Computed values

- c-boron nitride, (001)-plane biaxial strain: -2.4%: GFN1-xTB (tight binding) atomic volume 5.7 Å3/atom [experimental value: unstrained BN (F-43m): volume = 5.91 Å³/atom (diffraction)]
- AgCuNiSn (space group F-43m): PET-OMat-S (machine-learned potential) (remark: without LO-TO splitting) highest optical phonon frequency at Γ 174 cm^-1
- O6 Pb2 Sn1 Zr1 (space group Pmm2), +0.75% axial strain in the [100] direction: PBE atomic volume 14.7 Å3/atom
- α-gallium, external pressure of 2 GPa: PET-OMat-S (machine-learned potential) (remark: without LO-TO splitting) highest optical phonon frequency at Γ 238 cm^-1 [experimental value: Ga (Cmce) at ambient pressure: highest zone-centre phonon = 246 cm⁻¹ (Raman scattering)]